Computed values

Crystal; Space group; expt.; Method; Volume per atom [Å^3/atom]
In₂GaSb₃; Imm2; -; PBEsol; 33
HfTaO4; P4/mmm; -; SevenNet-l3i5 (machine-learned potential); 11
MnZn₄Se₅; R3m; -; PBE; 24
Ca2As5P; Cm; -; r²SCAN; 23
BiSb₃STe₅; Cm; -; PET-OMAD-S+D3(BJ) (machine-learned potential); 29
Pb2SnSe3; I4/mmm; -; PBEsol; 28
baddeleyite-type titanium dioxide; P2₁/c; volume = 8.68 Å³/atom (diffraction); PBEsol; 10
Fe2O3; R-3c; Fe2O3 (C2/c): volume = 10.07 Å³/atom (293 K, diffraction); PBEsol; 8
NiCo₂SiGe; P3m1; -; PBEsol; 12
Al₂In₄SbAs₄P; P1; -; PBEsol; 27
ZnTi4As4Se; I4/mmm; -; SevenNet-l3i5 (machine-learned potential); 21
LiLaSb₂; P4/nmm; -; SevenNet-0 (machine-learned potential); 27
ordered Mg₀.₅Cd₀.₅I₂; C2/m; -; r2SCAN+D4; 36
tin monoxide; Pbcm; SnO (P4/nmm): volume = 17.46 Å³/atom (diffraction); rev-vdW-DF2; 18
rhombohedral lithium niobate; R3c; volume = 10.62 Å³/atom (300 K, diffraction); PET-MAD-S 1.6+D3(BJ) (machine-learned potential); 10
RbTlBi₂O₄; C2; -; PBE; 23
WMo; Cmme; -; PBEsol; 16
MnAsO₃; R3m; -; PET-OMat-S (machine-learned potential); 14
DyLaCdZn; F4̄3m; -; SevenNet-l3i5 (machine-learned potential); 27
ordered In₀.₃₇₅Ga₀.₆₂₅As; Amm2; -; LDA; 24
Sb₂Ge₂Se₅; P3̄m1; -; PBE+rVV10L; 25
barium disilicide; P6/mmm; volume = 26.87 Å³/atom (diffraction); SevenNet-0 (machine-learned potential); 26
BaSrLiReO6; F-43m; -; PBE; 13
In2AlAs2Sb; P3m1; -; MACE-MPA-0 (machine-learned potential); 30